First-principles data

* hexagonal MoS$_2$TaTe$_2$ [P$\bar{6}$m2]: rev-vdW-DF2 density of states N(E) averaged over approximately E$_F$ ± 0.2 eV 0.724 states/eV per atom
* trigonal LaO$_3$Ti [P3m1]: PBEsol density of states N(E) averaged over approximately E$_F$ ± 0.2 eV 0.512 states/eV per atom, spin polarisation of the electronic states near the Fermi level 91.15 %, highest spin magnetic moment among all atomic sites 0.821 μ_B; vs experiment: LaO3Ti (orthorhombic, Pnma): ordered moment 0.46 μB (for Ti)
* Bi$_3$SbTe$_6$, nanosheet: HSE06@PBE calculated E$_g$ 1.3 eV
* rutile-type ZrO2 [P42/mnm], -1.5% biaxial strain in the (001) plane: PBEsol E$_{strained}$ − E$_{unstrained}$ 6.574 meV/atom, direction-averaged in-plane stress σ$_{ip}$ (positive for tension) -5.283 GPa
* orthorhombic Al$_3$N$_2$W [Imm2]: r2SCAN atomic volume 11 A^3/atom
* MgZn2SeTe2 [P3m1]: PBE harmonic average of the effective mass of holes over crystal directions 0.245 mₑ, Voigt–Reuss–Hill shear modulus 18.77 GPa, modulus of elasticity (Hill average) 49.06 GPa, C11 70.03 GPa, C12 28.62 GPa
* BiIn$_3$Se$_2$Te$_4$, nanosheet: HSE06 (remark: doubtful) ionization potential (IP) 5.9 eV
* hexagonal ordered Ti$_2$In$_{0.5}$Al$_{0.5}$C [P$\bar{6}$m2], ε$_{biax}$ = -1.5% in the (0001) plane: PBEsol out-of-plane strain normal to (0001) 0.704 %
* orthorhombic Ge$_2$N$_2$O [Cmc2$_1$], ε$_{biax}$ = -1.2% in the (100) plane: SevenNet-l3i5 (machine-learned potential) atomic volume 14 A^3/atom; vs experiment: unstrained Ge2N2O (Cmc21): volume 13.68 Å³/atom (diffraction)
* rhombohedral IrPd [R$\bar{3}$m], ε$_{biax}$ = +2.4% in the (0001) plane: revPBE average v$_F$ 4.102 10⁵ m/s
* VCr2Sn [Fm-3m]: SevenNet-0 (machine-learned potential) K$_0$ 183 GPa
* trigonal Al$_2$Si$_2$Y [P$\bar{3}$m1], P = 4 GPa: SevenNet-0 (machine-learned potential) softest optical mode frequency at q = 0 (negative if unstable) 127.1 cm^-1
* rhombohedral Al$_2$GaO$_6$Sc [R3], ε$_{biax}$ = +3.6% in the (10$\bar{1}$0) plane: CHGNet 0.3.0 (machine-learned potential) atomic volume 10 A^3/atom
* tetragonal BaClK$_3$Se$_2$ [P4/mmm]: PET-OMat-S (machine-learned potential) C44 2.09 GPa, Poisson's ratio (Hill) 0.335, polycrystalline longitudinal sound velocity 3.229 km/s, polycrystalline transverse sound velocity 1.608 km/s, elastic-constant Debye temperature T$_D$ 156.7 K
* rhombohedral MgO$_3$Ti [R3m]: PBE total (electronic + ionic) dielectric constant 61; vs experiment: MgO3Ti (R-3): static permittivity 16
* tetragonal ordered Li$_3$OCl$_{0.5}$Br$_{0.5}$ [P4/mmm]: PBE (remark: doubtful) conduction-band effective mass 0.44 mₑ
* SiGe5P8 [Pm]: HSEsol calculated minimum direct band gap 0.407 eV
* tetragonal BaNiS$_2$ [P4/nmm], ε = +2% along [110], all other strain components zero: RPBE calculated E$_g$ 0.0 eV
* CdI2-type NiO$_2$: LDA+U atomic volume 9 A^3/atom
* monoclinic HfO$_8$SiTiZr [P2], ε$_{biax}$ = -2% in the (100) plane: LDA atomic volume 11 A^3/atom
* GaAlSb2 [P-4m2]: PET-OMat-S (machine-learned potential) formation enthalpy -0.1 eV/atom
* monoclinic ordered Zn$_{0.5}$Cd$_{0.5}$Bi$_2$O$_6$ [Pm], ε$_{biax}$ = -1.6% in the (100) plane: PBE (remark: doubtful: the gap is so narrow that the bands may be crossed or inverted) calculated minimum direct band gap 0.101 eV
* CdInS2Br [C2/m]: PBE harmonic average of the effective mass of holes over crystal directions 2.312 mₑ, Voigt–Reuss–Hill shear modulus 17.20 GPa, modulus of elasticity (Hill average) 44.68 GPa, Poisson's ratio (Hill) 0.299, polycrystalline longitudinal sound velocity 3.495 km/s
* K2P4S7 [C2/c]: r2SCAN atomic volume 26 A^3/atom